PbScMg2 [P4/mmm, tetragonal] by DFT-HSE06 -> computed band gap 0.00 eV
3R-tantalum(IV) selenide [R3m, rhombohedral], at a pressure of 6 GPa by r2SCAN+rVV10 -> computed band gap 0.00 eV; vs experiment: TaSe2 (R3m) at ambient pressure: band gap = 0 eV (a metal, no gap)
GaAgLaCa [F-43m, cubic], with the lattice vectors of CaLaCuGa by PBEsol+SOC -> computed band gap 0.00 eV
GaNiHf2 [P4/mmm, tetragonal] by DFT-HSE06 -> computed band gap 0.00 eV
antiperovskite AuCa3N, -1.2% uniaxial strain parallel to [001] by DFT-HSE06 -> computed band gap 0.00 eV
AlGa2PTe3 [Cm, monoclinic] by r2SCANh -> computed band gap 0.91 eV
CaRb2Cl2I2 [I4/mmm, tetragonal], at a pressure of 3 GPa by DFT-PBEsol -> computed band gap 4.05 eV
InTl3Fr2Cl6 [Amm2, orthorhombic] by DFT-HSE06 -> computed band gap 3.41 eV
LuY2La3Sb3P3 [Cm, monoclinic] by DFT-HSE06 -> computed band gap 0.00 eV
c-trizirconium tetranitride, (001) biaxial strain, ε∥ = +2%, ε⊥ = 0 by WC -> computed band gap 0.65 eV; vs experiment: unstrained Zr3N4 (cubic (c-Zr3N4), I-43d): band gap = 1.6 eV
Al3PAs2 [Imm2, orthorhombic], at a pressure of 8 GPa by TASK -> computed band gap 2.18 eV
germanium monoarsenide (GeAs) [C2/m, monoclinic] by DFT (LDA) -> computed band gap 0.00 eV; vs experiment: GeAs (monoclinic layered, C2/m): band gap = 0.8 eV (single crystal, 77 K, scanning tunnelling spectroscopy)
Ca2Ba2P2O [I4/mmm, tetragonal] by DFT-HSE06 -> computed band gap 1.20 eV
orthorhombic perovskite lanthanum gallium oxide, ε_biax = +0.75% in the (001) plane by HISS -> computed band gap 6.41 eV; vs experiment: unstrained LaGaO3 (orthorhombic perovskite, Pnma): band gap = 4.4 eV
Al2GaN3 [I-4m2, tetragonal] by mBJ -> computed band gap 4.31 eV; vs experiment: Al2GaN3 (alloy, P63mc): band gap = 4.87 eV (film, optical transmittance and reflectance)
InCuSb [P3m1, trigonal] by OFR2 -> computed band gap 0.00 eV
InAl2B2As5 [R3m], +3.38% shear strain between [11-20] and [0001] by SCAN+rVV10 -> computed band gap 0.00 eV
ilmenite-type magnesium metagermanate [R-3, rhombohedral], uniaxially strained by +1% along [0001], zero transverse strain by PBEsol+D3(BJ) -> computed band gap 3.83 eV; vs experiment: unstrained MgGeO3 (Pbca): optical gap = 5.68 eV (polycrystal, 295 K, diffuse reflectance)
Te2Se [R3m, rhombohedral], ε_biax = -2.4% in the (0001) plane by HSE06+D3(BJ) -> computed band gap 0.78 eV
InLiNa2I4 [I4/mmm, tetragonal] by HISS+SOC -> computed band gap 2.15 eV
Al3GaN2P2 [Cmm2, orthorhombic] by MN15-L -> computed band gap 0.00 eV
chalcopyrite cadmium tin diphosphide by HLE16 -> computed band gap 0.92 eV; vs experiment: band gap = 1.17 eV (chalcopyrite, direct, lowest interband transition A)
TiSiC2 [P-4m2, tetragonal], +1% uniaxial strain parallel to [001] by GW (G₀W₀@PBEsol) -> computed band gap 0.76 eV
ZnNiBaAs2 [I-4m2, tetragonal] by DFT-HSE06 -> computed band gap 0.00 eV